BaAuAs (P63/mmc): theory against experiment

Lattice constant a
- calculated, PBEsol: 4.529 Å
- calculated, r2SCAN: 4.571 Å
- experiment: 4.535 Å (diffraction)

Lattice constant c
- calculated, r2SCAN: 9.126 Å
- calculated, PBEsol: 9.005 Å
- experiment: 9.027 Å (diffraction)